NbP2 (C2/m) | PET-OMAD-S (machine-learned potential) | average volume per atom: 15.6 Å^3/atom
Sr2NH (R-3m), -1.2% strain applied along the [11-20] axis | SevenNet-0+D3(BJ) (machine-learned potential) | average volume per atom: 19.0 Å^3/atom
rock-salt BaTe (Fm-3m) | PET-MAD-S 1.6 (machine-learned potential) | average volume per atom: 43.7 Å^3/atom [measured: volume = 42.62 Å³/atom (diffraction)]
Mg2ZnO3 (P-3m1) | PBEsol | average volume per atom: 9.5 Å^3/atom
rock-salt TiC (Fm-3m), -0.8% biaxial strain parallel to (110) | r2SCAN | average volume per atom: 10.0 Å^3/atom [measured: unstrained TiC (Fm-3m): volume = 10.13 Å³/atom (diffraction)]
fcc Tc | LDA | average volume per atom: 13.9 Å^3/atom [measured: Tc (P63/mmc): volume = 14.30 Å³/atom (diffraction)]
AlB2-type ZrB2 (P6/mmm) | PBE | average volume per atom: 10.3 Å^3/atom [measured: volume = 10.18 Å³/atom (diffraction)]
layered LiCoO2, pressurized to 15 GPa | PBE | average volume per atom: 7.6 Å^3/atom [measured: LiCoO2 (R-3m) at ambient pressure: volume = 8.04 Å³/atom (298 K, diffraction)]
AlB2N3 (I-4m2), +0.8% biaxial strain parallel to (001) | MS2 | average volume per atom: 7.3 Å^3/atom
Mo3Al (Pm-3m) | r2SCAN | average volume per atom: 15.4 Å^3/atom
antifluorite Rb2S (Fm-3m), at 6 GPa | PBEsol | average volume per atom: 30.4 Å^3/atom [measured: Rb2S (Fm-3m) at ambient pressure: volume = 37.31 Å³/atom (diffraction)]
fluorite-type AuIn2, pressurized to 3 GPa | PBEsol | average volume per atom: 22.3 Å^3/atom [measured: AuIn2 (Fm-3m) at ambient pressure: volume = 22.91 Å³/atom (diffraction)]